Calculated properties

1. Ba6Sr2MgCa3 in Imm2: PET-MAD-S 1.6 (machine-learned potential) (remark: without LO-TO splitting) top zone-centre optical mode 124 cm⁻¹
2. KLaO2 in #160: r²SCAN softest optical mode frequency at q = 0 (negative if unstable) 69.04 cm⁻¹
3. Fe5Ni in #123: r²SCAN (remark: not the ground state) softest optical mode frequency at q = 0 (negative if unstable) 77.74 cm⁻¹
4. Ca2Cu2In in Immm: HSEsol DOS within ~0.2 eV of EF 0.321 states/eV per atom
5. NiAu2CuSn2 in Immm, +0.75% uniaxial strain along [001]: HSE (remark: without LO-TO splitting) top zone-centre optical mode 186 cm⁻¹
6. CuAlTe2 in #122, biaxial ε∥ = +3%, (100) plane: r2SCAN0 calculated electronic band gap 2.97 eV [expt.: unstrained CuAlTe2 (I-42d): band gap 2.18 eV (single crystal, 80 K, absorption edge from transmission and reflection)]
7. ZrMo2C in #194: GGA-PBEsol formation energy from the elements -0.08 eV per atom
8. ordered Ga0.5Al0.5As in #11, same cell size and shape as GaAlP2: MS2 calculated min. direct gap 0.501 eV